Compound	Symmetry	Case	observed	Method	Remark	Calculated minimum direct band gap [eV]
tetragonal Ca2MgNP	P4/mmm, no. 123	-	-	r²SCAN+SOC	doubtful: the gap is so narrow that the bands may be crossed or inverted	0.051
rhombohedral ordered In0.625Al0.375P	R3m, no. 160	-	-	HSEsol+SOC	-	1.952
tetragonal Ba2CdF2Se2	P-4m2, no. 115	-	-	DFT-r2SCAN	-	2.390
trigonal Al2GaP3	P3m1, no. 156	biaxially strained by -3.6% in the (0001) plane	-	DFT-HSE06	-	3.317
trigonal O2SeY2	P-3m1, no. 164	biaxially strained by +2.4% in the (0001) plane	-	DD-RSH-CAM	-	4.008
trigonal ordered Cd0.75Hg0.25Se	P3m1, no. 156	-	-	DFT-HSE06	-	0.947
cubic MoO4Sn	P213, no. 198	-	-	DFT-PBEsol	-	2.984
monoclinic Mg2Pb3Se3Te3Zn	Cm, no. 8	in the unit cell of Mg2ZnCd3Se3Te3	-	DFT-HSE06	-	1.139
monoclinic ordered Sn0.25Ge0.75S	Pm, no. 6	biaxially strained by -1.2% in the (001) plane	Sn0.25Ge0.75S (Pnma): smallest direct gap = 1.43 eV (nanostructure, diffuse reflectance)	DFT-HSE06	-	1.535
monoclinic CK2N2	C2/m, no. 12	-	-	DFT-HSE06	-	4.468
rhombohedral Br6PbSnTl2	R3, no. 146	-	-	DD-PBE0	-	3.170
rhombohedral HfMgO6Sc2	R-3, no. 148	-	-	DFT-PBEsol	-	4.750
tetragonal BaNa2S2	I4/mmm, no. 139	-	-	DFT-HSE06	-	3.375
tetragonal H2Sr2Te	I4/mmm, no. 139	-	-	DFT-r2SCAN	-	2.259
hexagonal AgO2Sc	P63/mmc, no. 194	-	-	DFT-HSE06	-	3.801
trigonal HfS2Se2Ti	P3m1, no. 156	-	-	DFT-HSE06	-	0.904